Computed values

We ran PET-MAD-S 1.6 (machine-learned potential) on the (100) face of tetragonal LaIr2In2 in I4/mmm (film thickness 8.6 Å) and found that its surface energy is 1.2 J/m². We ran r²SCAN on orthorhombic Ti6V6Cr2Cu in Fmmm (remark: doubtful) and found that its mean distance from Cr to its 8 nearest neighbours is 2.694 Å. We ran r²SCAN on Mg3HfZr2N6 in C2/m and found that its mean distance from Hf to its 6 nearest neighbours is 2.199 Å and its mean distance from Zr to its 6 nearest neighbours is 2.220 Å. We ran LDA on rhombohedral Al4C3 in R-3m and found that its calculated widest gap near the Fermi level is 1.333 eV and its calculated gap between filled and empty levels is 1.333 eV. Experiment gives it a band gap of 2.3 eV (single crystal, optical absorption). We ran r2SCAN+D4 on In replacing Zn (site 1 of 2) in rhombohedral AgZn2Ga in R3m (5.56% In-doped) and found that its density of states within about 0.4 eV of the Fermi level is 0.263 states/eV per atom. We ran vdW-DF on the (11-20) face of trigonal TiTaW in P3m1 (film thickness 4.5 Å) and found that its work function is 4.1 eV. We ran vdW-DF2 on cubic RbKNaCuF6 in F-43m and found that its transverse speed of sound in a polycrystal is 2.732 km/s and its elastic Debye temperature is 365.4 K. When a (101)-oriented film of TiAg (≈14 Å thick, Ag → Cu substitution at the outermost Ag sites) is calculated with r²SCAN, the work function is 4.2 eV. We ran optB88-vdW on tetragonal Hf2TiSi2 in P4/mbm and found that its volume is 17 Å³ per atom. We ran r²SCAN on orthorhombic NbTa5W3 in Imm2 and found that its density is 16.54 g/cm³, its mean distance to the nearest neighbour is 2.785 Å, its lattice constant a is 3.244 Å, its lattice constant b is 9.747 Å, its lattice constant c is 9.839 Å and its mean distance from W to its 8 nearest neighbours is 2.787 Å. When the (100) face of tetragonal RhGaO4 in I41md (film thickness 9.5 Å) is calculated with HISS (remark: doubtful: it includes the strain energy of another functional's geometry), the surface energy is 1.4 J/m². We ran r²SCAN on Cu4CdHgSn2Te8 in Amm2 and found that its energy of mixing from Cu2CdSnTe4 and Cu2HgSnTe4 in the I-42m structure is 0.016 meV/atom. When a neutral Ba self-interstitial in monoclinic BaScAsO5 in C2/c (32 atoms per supercell) is calculated with HSE, the calculated widest gap near the Fermi level is 3.939 eV and the calculated gap between filled and empty levels is 3.939 eV. We ran PET-OMat-S (machine-learned potential) on monoclinic TiPtCo2 in P21/m and found that its shear modulus (Hill average) is 76.04 GPa, its Young's modulus (Hill average) is 200.1 GPa, its highest zone-centre vibration of the computed cell is 244.4 cm⁻¹, its Poisson's ratio (Hill average) is 0.316, its longitudinal speed of sound in a polycrystal is 4.961 km/s and its transverse speed of sound in a polycrystal is 2.574 km/s. When the (001) surface of AuBiTe in P213 (3.4 Å film) is calculated with HSE12s, the calculated smallest direct gap is 1.234 eV. When Zn replacing In (site 6 of 7) in tetragonal Ti5In11 in P4mm (1 out of 22) is calculated with PET-OMat-S (machine-learned potential), the substitution energy is -0.1 eV. When the (100) face of tetragonal LaSnO in P4/nmm (film thickness 6.1 Å) is calculated with HSE, the density of states within about 0.2 eV of the Fermi level is 0.127 states/eV per atom. When orthorhombic SrCu2O3 in Pmmn is calculated with r²SCAN, the density of states within about 0.4 eV of the Fermi level is 0.294 states/eV per atom. When rhombohedral Sr2SbBr in R-3m is calculated with GGA-PBEsol (remark: doubtful), the electron effective mass is 0.22 electron masses. When a neutral vacant N site (next to 6 V) in trigonal HfVGaN in P-3m1 (32 atoms per supercell) is calculated with r²SCAN, the density of states within about 0.4 eV of the Fermi level is 0.484 states/eV per atom. We ran r²SCAN on a neutral O interstitial in Hf2GeSiO8 in Cmmm (24-atom cell) and found that its largest shift of a host atom is 0.616 Å. When the (11-20) face of trigonal Ru3CuAl2 in P-3m1 (film thickness 6.3 Å) is calculated with r²SCAN, the work function is 4.7 eV. We ran r²SCAN on rhombohedral La8Ge3AsTe4 in R-3m and found that its lattice constant a is 8.984 Å and its lattice constant c is 22.48 Å. When the (10-10) face of rhombohedral Y4Zn3Al in R-3m (film thickness 5.8 Å) is calculated with HSE (remark: doubtful: it includes the strain energy of another functional's geometry), the surface energy is 1.3 J/m².